DFT results

| compound | space group | system | functional | volume [Å³ per atom] | experiment |
|---|---|---|---|---|---|
| GeSi₂O₆ | C2 | under uniaxial strain of +2.4% in the [001] direction | rigid-ion Morse (force field) | 14.0 | - |
| ZrSi₃O₈ | Fmm2 | - | SevenNet-l3i5 (machine-learned potential) | 21.0 | - |
| YLuSi2O7 | C2 | - | r2SCAN | 12.8 | - |
| ordered W₀.₅Mo₀.₅Co₃ | P6̄m2 | (112̄0) in-plane biaxial strain of +1.6% | EAM (force field) | 12.1 | - |
| beta-InSe | - | - | PBE+D3(BJ) | 29.5 | - |
| Pb₂Ti₂P₃F₃ | Pmmm | (001) in-plane biaxial strain of -3% | PBEsol | 16.7 | - |
| Au₃CuSn₄ | P2/m | under uniaxial strain of -1% in the [001] direction | PET-MAD-S 1.6 (machine-learned potential) | 21.9 | - |
| MgCd₂Ca₂HgO₆ | Cm | - | SevenNet-l3i5 (machine-learned potential) | 15.8 | - |
| Sc₂TaVO₈ | I4̄ | (001) in-plane biaxial strain of -3% | MACE-MPA-0 (machine-learned potential) | 10.8 | - |
| ordered Cd₀.₅Hg₀.₅Se | P3m1 | - | MACE-MPA-0 (machine-learned potential) | 30.7 | - |
| β-quartz GeO2 | P6222 | - | PBE+D3(BJ) | 16.6 | GeO2 (P42/mnm): volume = 9.20 Å³/atom (diffraction) |
| ordered PbSe₀.₅Te₀.₅ | R3̄m | - | PBEsol | 30.8 | - |